Calculated properties

cubic RbCdCl3 (space group #221) (on the lattice of CsCdCl3) was studied in PBE, where its K0 equals 27 GPa.
Within PBE, CdMn2ZnTe4 (space group R3m) (+0.8% uniaxial strain along [11-20]) is found to have a highest spin magnetic moment among all atomic sites of 4.297 μB, an energy relative to the unstrained structure of 0.240 meV per atom and a uniaxial stress (tension positive) of 0.305 GPa.
PdMnSi (space group #189) was studied in r²SCAN+rVV10, where its total magnetic moment per atom equals 1.00 μ_B/atom.
γ-TiCu (at 2 GPa) was studied in PBE, where its volume per atom equals 14.2 Å3/atom. As measured, TiCu (P4/nmm) at ambient pressure has a volume of 14.22 Å³/atom (diffraction).
Within PET-OMat-S (machine-learned potential), RuMoN2 (space group #187) is found to have a formation enthalpy of 0.14 eV per atom.
Within PET-OMAD-S (machine-learned potential), SnGe2O6 (space group #21) is found to have a volume per atom of 18.3 Å3/atom.
Within optB88-vdW, ordered CdS0.75Se0.25 (space group #156) (-0.5% biaxial strain in the (0001) plane) is found to have a hole effective mass (harmonic mean over directions) of 0.286 m_e.
Within PET-OMat-S (machine-learned potential), ordered Rb0.5K0.5MgF3 (space group #123) (-0.8% biaxial strain in the (001) plane) is found to have an energy relative to the unstrained structure of 0.711 meV per atom and an avg. in-plane stress (+ = tension) of -1.066 GPa.
AlSb (-1.6% uniaxial strain along [110]) was studied in PBE, where its calculated electronic band gap equals 1.11 eV. In the lab, unstrained AlSb (F-43m) shows a band gap of 1.6 eV.
KCoMo2O8 (space group #12) was studied in PBE+U, where its formation enthalpy equals -1.94 eV per atom.
ZnHfSb2 (space group #160) was studied in PBEsol (remark: doubtful: the gap is so narrow that the bands may be inverted), where its hole effective mass (harmonic mean over directions) equals 0.435 m_e.
InAlN2 (space group P3m1) was studied in GW (G0W0 from PBE), where its calculated minimum direct band gap equals 1.787 eV. When Al0.5In0.5N (alloy, wurtzite, P63mc) is measured, the optical gap is 2.56 eV (film, sputtered on sapphire, degenerate n-type 10^20-10^21 cm-3, Burstein-Moss shifted).